## NiFeO(AsO4) (#15)
a study of an altermagnet's splitting in HSE06 (with r2SCAN's k-mesh correction) results
remark: from a coarse k-mesh
average altermagnetic spin splitting (HSE06): 0.101 eV

## Ca5P8 (C2/m)
DFT-HSE06 results
calculated energy band gap: 1.88 eV

## Mo2Be10C7 (#166)
DFT-r2SCAN results
ρ: 4.31 g/cm³
energy above the convex hull of competing phases: 19 meV/atom
E_coh per atom: 5.64 eV atom⁻¹
Fermi-level density of states: 0.08 per eV per atom

## TiCoBe3 (#123)
DFT-r2SCAN results
bulk modulus K: 144 GPa

## YbCuP (#109)
DFT-r2SCAN results
shear elastic modulus: 60 GPa
Young's modulus: 149 GPa

## half-Heusler NbIrSn
DFT-PBE results
ρ: 11.07 g/cm³
energy above the convex hull of competing phases: -151 meV/atom
E_coh per atom: 6.36 eV atom⁻¹

## LuCuSe2 (#156)
DD-r2SCANH with spin-orbit coupling results
DD-r²SCANH Eg(min. direct) − Eg(fundamental): 0.43 eV

## Mn2O3 (#15)
r2SCAN+U results
maximum on-site magnetic moment: 3.35 μB
saturation magnetisation μ_0M_s: 0.00 T
energy by which FM order is favored over the best competing order: -30.1 meV per magnetic atom
experiment: Mn2O3 (Pbca): ordered moment = 3.5 μB (for Mn, 2 K, neutron powder diffraction)

## Ca4Bi2O (I4/mmm)
DFT-HSE06 results
calculated energy band gap: 1.45 eV

## LiLaAs2 (#129)
DFT-PBE results
ρ: 5.56 g/cm³
energy above the convex hull of competing phases: 1 meV/atom
E_coh per atom: 3.99 eV atom⁻¹
Fermi-level density of states: 0.20 per eV per atom

## Cs2NaIrF6 (Fm-3m)
DFT-PBEsol results
PBEsol thermal expansion mode cancellation ratio −α_neg/α_pos at room temperature: 0.0 %

## Zr3Cd (I4/mmm)
DFT-r2SCAN results
volume: 22.1 Å³/atom

## MnCrS2 (#12)
DFT-r2SCAN results
maximum on-site magnetic moment: 4.26 μB
saturation magnetisation μ_0M_s: 0.18 T
unsigned degree of spin polarisation at EF: 100 %
energy by which FM order is favored over the best competing order: -154 meV per magnetic atom

## B19 TiNi (Pmma), no spin
DFT-r2SCAN results
ρ: 6.62 g/cm³
E_coh per atom: 5.04 eV atom⁻¹
Fermi-level density of states: 0.80 per eV per atom
experiment: TiNi (high-temperature phase, Pm-3m): density = 6.45 g/cm³ (Nitinol, near-equiatomic)

## KTlCoWO6 (Imm2)
r2SCAN+U results
ρ: 7.80 g/cm³
Fermi-level density of states: 0.168 per eV per atom

## LaIrP (#109)
DFT-r2SCAN results
ρ: 9.71 g/cm³
E_coh per atom: 6.14 eV atom⁻¹
Fermi-level density of states: 0.53 per eV per atom

## UNiGe (Pnma)
DFT-PBEsol results
magnetization M: 0.00 Bohr magnetons per atom

## K2SO3 (P-3m1)
r2SCAN+rVV10 results
magnetization M: 0.00 Bohr magnetons per atom

## Rb2NaAsBr6 (#225)
DFT-HSE06 results
calculated energy band gap: 3.20 eV

## KSi2BO6 (#1)
DFT-r2SCAN results
magnetization M: 0.00 Bohr magnetons per atom

## RhCu4Zn2 (#166)
DFT-r2SCAN results
formation energy: -0.14 eV atom⁻¹

## BaZrSe3 (#70)
DFT-HSE06 results
calculated minimum direct energy gap: 2.25 eV

## LiBS2O8 (#5)
DFT-PBE results
volume: 12.3 Å³/atom

## Cu5ScS4 (#111)
DD-r2SCANH with spin-orbit coupling results
DD-r²SCANH Eg(min. direct) − Eg(fundamental): 0.00 eV

## Sr2Cu(OH)6 (#14)
DFT-HSE06 results
calculated energy band gap: 4.39 eV

## CsRbPaF7 (#13)
r2SCAN+rVV10 results
ρ: 4.68 g/cm³
energy above the convex hull of competing phases: 57 meV/atom
E_coh per atom: 5.22 eV atom⁻¹

## Cs2HgGeF6 (#225)
DFT-r2SCAN results
shear elastic modulus: 6 GPa
Young's modulus: 16 GPa

## ZnMnF5 (#15)
r2SCAN+U results
volume: 12.6 Å³/atom

## K2NiPdF6 (#155)
r2SCAN+U results
formation energy: -2.40 eV atom⁻¹

## K5NaS3 (#156)
HSEsol results
calculated energy band gap: 3.22 eV

## NaGaTi2O6 (#26)
the learned potential PET-MAD, at its own relaxed structure and not DFT's results
MLIP-relaxed volume: 10.17 Å³/atom
formation energy from a machine learning potential at its own optimized geometries: -2.743 eV atom⁻¹
formation energy with respect to competing phases, with relaxations and energies from the same ML interatomic potential: 108 meV/atom

## NaAl(SO4)2 (#12)
GW (G0W0 from r2SCAN) results
calculated energy band gap: 9.71 eV